{"formula": "BeZnTe2", "sg": "#122", "xc": "TM", "mean electron effective mass [electron masses]": 0.35}
{"formula": "Mg2Zn3S4Se", "sg": "#119", "case": "P at the S position (next to 4 Zn), 1 in every 12 substituted", "xc": "r2SCAN", "substitution energy [eV]": 2.69}
{"formula": "Zn3NiO4", "sg": "#65", "xc": "PBEsol", "remark": "not the ground state", "bulk modulus [GPa]": 194}
{"formula": "NiCl2", "sg": "P63mc", "case": "Al substituting for Ni, 1 in 18", "xc": "r²SCAN+rVV10", "computed widest gap near the Fermi level [eV]": 2.199, "computed gap between filled and empty levels [eV]": 0.000, "measured": "undoped NiCl2 (R-3m): band gap = 4.7 eV (single crystal, 100 K, photoconductivity)"}
{"formula": "WMoS4", "sg": "P-6m2", "xc": "r²SCAN+D3(BJ)", "lattice constant a [Å]": 3.168, "lattice constant c [Å]": 12.38}
{"formula": "Ca4HfNb3N8", "sg": "#166", "case": "neutral Nb-on-Ca antisite (site 1 of 2), 32-atom supercell, elemental reference states", "xc": "SevenNet-0 (machine-learned potential)", "formation energy [eV]": 0.60}
{"formula": "CaRuPtSi2", "sg": "I-4m2", "case": "neutral Ca interstitial, 25-atom cell, from the pure elements", "xc": "r2SCAN", "remark": "doubtful", "formation energy [eV]": 5.29}
{"formula": "RuRh2NiAl4", "sg": "#99", "xc": "PBEsol", "density of states within about 0.2 eV of the Fermi level [states/eV per atom]": 0.276, "shear modulus (Hill average) [GPa]": 112.1, "Young's modulus (Hill average) [GPa]": 283.9, "elastic constant C11 [GPa]": 326.4, "elastic constant C12 [GPa]": 144.7, "elastic constant C13 [GPa]": 131.7}
{"formula": "Hf2Pd3Ag", "sg": "#99", "case": "(110) facet, 9.7 Å slab", "xc": "PBEsol", "surface energy [J/m²]": 1.72}
{"formula": "ScPdCuSn", "sg": "#216", "case": "(110) facet, 4.5 Å slab", "xc": "HSE06", "density of states within about 0.2 eV of the Fermi level [states/eV per atom]": 0.350}
{"formula": "Ca6HfS8", "sg": "Fm-3m", "case": "neutral Ca vacancy, 30-atom cell", "xc": "r²SCAN0", "computed gap between filled and empty levels [eV]": 0.000}
{"formula": "MnRuCoGa", "sg": "#216", "case": "(110) facet, 4.1 Å slab", "xc": "HISS", "work function [eV]": 4.12}